r2SCAN meta-GGA run on W2Ru5 [R-3m] finished: density of states within about 0.2 eV of the Fermi level = 1.092 states/eV per atom
HSE06+D3(BJ) run on monoclinic Hf2VSe4Te2 [Cm] finished: largest spin moment on one atom = 1.846 μB
DFT-LDA run on trigonal WSn3S2Se6 [P3m1] finished: density of states within about 0.4 eV of the Fermi level = 0.306 states/eV per atom
DFT (PBEsol) run on hexagonal MnSe [P6_3/mmc], parallel spin alignment finished: volume = 17 Å³ per atom [lab value: MnSe (P63mc): volume = 24.70 Å³/atom (diffraction)]
r2SCAN meta-GGA run on tetragonal GdNiBi2 [P4/nmm] finished: net moment = 1.8 μB per atom
GW (G0W0 from r2SCAN) run on orthorhombic GeSe finished: calculated band gap = 1.3 eV [lab value: band gap = 1.08 eV (indirect)]
rev-vdW-DF2 run on hexagonal ordered In0.25Al0.75S [P6_3mc], +1% (0001) biaxial strain finished: energy relative to the unstrained cell = 1.616 meV/atom, mean in-plane stress, positive in tension = 1.183 GPa
r2SCANh run on rhombohedral Y6IrO12 [R-3] finished: net moment = 0.2 μB per atom
DFT (PBEsol) run on tetragonal WCo4Al3 [I4/mmm] finished: energy of formation = -0.4 eV per atom
MACE-MPA-0 (machine-learned potential) run on rhombohedral RuCu3Al3 [R3m] finished: volume = 14 Å³ per atom
r2SCAN meta-GGA run on tetragonal SrNiPtSn2 [P4/nmm] finished: volume = 22 Å³ per atom
DFT-LDA run on tetragonal ScMnAsO [P4/nmm], 90° spin spiral (remark: doubtful: it includes the strain energy of another functional's geometry) finished: energy relative to the parallel start = 73.37 meV per Mn atom
HSE12s run on cubic Sr6In2O [Fm-3m], -1% [111] uniaxial strain finished: calculated band gap = 0.0 eV
DFT (PBEsol) run on tetragonal Ta8Nb2CrMo [I4/mmm] finished: volume = 17 Å³ per atom
HSE06 hybrid DFT run on spinel Li2MoO4 finished: energy of formation = -2.2 eV per atom [lab value: Li2MoO4 (R-3): formation enthalpy = -363.36 kcal/mol (298 K)]
rev-vdW-DF2 run on monoclinic In3Al3Se2Te4 [Cm], +0.5% (001) biaxial strain finished: energy relative to the unstrained cell = 0.245 meV/atom, mean in-plane stress, positive in tension = 0.254 GPa
HSE06 hybrid DFT run on As4GeS8 [F-43m], at 3 GPa finished: lattice constant a = 10.34 Å, density = 3.782 g/cm³, mean distance to the nearest neighbour = 2.320 Å, shortest distance from As to its first shell of neighbours = 2.398 Å, longest distance from As to its first shell of neighbours = 2.717 Å, change in volume = -5.816 %
DFT (PBEsol) run on tetragonal Cs2SnCl5Br [I4mm] finished: volume = 31 Å³ per atom
WC run on cubic LiCu2F4 [Fd-3m] finished: density of states within about 0.4 eV of the Fermi level = 0.821 states/eV per atom, spin polarisation near the Fermi level = -87.91 %, largest spin moment on one atom = 0.426 μB
HSE06+D3(BJ) run on trigonal Ti2PtS6 [P-3m1] finished: calculated band gap = 0.5 eV
DFT (PBEsol) run on tetragonal BaAuZn2Ge [I4mm] finished: elastic constant C33 = 102.2 GPa, elastic constant C44 = 38.46 GPa, Poisson's ratio (Hill average) = 0.301, longitudinal speed of sound in a polycrystal = 3.639 km/s, transverse speed of sound in a polycrystal = 1.942 km/s, elastic Debye temperature = 233.1 K
HSE06+D3 run on O1-NiO2 [P-3m1], under +2.25% shear between [11-20] and [1-100] finished: calculated smallest direct gap = 2.806 eV, energy relative to the unstrained cell = 2.523 meV/atom, shear stress = 3.541 GPa
r2SCAN meta-GGA run on Hf3CoNi2Si3 [P3m1], +3% uniaxial strain along [0001] finished: lattice constant a = 3.901 Å, lattice constant c = 11.13 Å, density = 9.011 g/cm³, mean distance to the nearest neighbour = 2.436 Å, shortest distance from Ni to its first shell of neighbours = 2.382 Å, longest distance from Ni to its first shell of neighbours = 3.276 Å
MACE-MPA-0+D3(BJ) (machine-learned potential) run on tetragonal CdSn3O4 [I4mm], at p = 6 GPa finished: volume = 15 Å³ per atom
PET-OMat-S (machine-learned potential) run on tetragonal CrNi2Al3 [P4/mmm] (remark: not the ground state) finished: bulk modulus = 145 GPa
optPBE-vdW run on Sn4S2Se5Te [P3m1] finished: energy of formation = -0.3 eV per atom
SevenNet-l3i5 (machine-learned potential) run on Sr2Ni3 [P-3m1] finished: volume = 25 Å³ per atom
DFT (PBEsol) run on cubic Zr4Co7Ge6 [Im-3m] finished: volume = 14 Å³ per atom
PBEsol+SOC run on Y2PdZnO6 [R-3] finished: hole mass (harmonic mean over directions) = 1.649 m_e
r2SCAN meta-GGA run on cubic YW4Cu3O12 [Im-3], in the YCr4Cu3O12 lattice finished: bulk modulus = 405 GPa
vdW-DF3-opt1 run on tetragonal Al5N2P2Sb [I-4m2] (remark: doubtful: it includes the strain energy of another functional's geometry) finished: energy of formation = -0.6 eV per atom
PBEsol+DMFT run on Cr2Pd2AgAu3 [Fmmm] finished: largest lasting moment of a d shell in the paramagnet = 4.465 μB, largest instantaneous moment of a d shell = 4.531 μB